With r²SCAN, we obtain for intermetallic Mg4Pd2GaAl in P-6m2 a formation enthalpy of -0.51 eV/atom.

With MEAM (force field), we obtain for B19 TiPt in Pmma (+4.5% uniaxial strain along [001]) (remark: without LO-TO splitting) a highest-frequency Γ mode without LO–TO splitting of 311 cm⁻¹.

With r2SCAN-L, we obtain for CsRb3Se2 in P-4m2 a calculated Eg (direct) of 1.970 eV.

Calculations on Bi2TeO6 in Ccce with GGA-PBEsol (remark: without LO-TO splitting) yield a highest-frequency Γ mode without LO–TO splitting of 734 cm⁻¹.

With r2SCAN+SOC, we obtain for BaLaPd2Ga2 in P-3m1 an average DOS within approximately ±0.2 eV of the Fermi level of 0.759 states/eV per atom.

With r²SCAN, we obtain for MgSO4 in Pmn21 a softest optical mode frequency at q = 0 (negative if unstable) of 167.1 cm⁻¹, a directionally averaged lattice thermal conductivity κL at 300 K of 6.258 W/m-K and an average κL at 300 K (isotopically pure) of 6.307 W/m-K.

With HSE06, we obtain for Zr2TiAg3Zn3In3 in Cmm2 an average DOS within approximately ±0.4 eV of the Fermi level of 0.388 states/eV per atom and an excess enthalpy over a mechanical mixture of P4mm TiAgZnIn and P4mm ZrAgZnIn of 2.289 meV per atom.

Calculations on NaCl in P63/mmc with PET-OMat-S (machine-learned potential) yield an average volume per atom of 28.0 Å³ per atom. Measurements on NaCl (Fm-3m) find a volume of 22.43 Å³/atom (298 K, diffraction).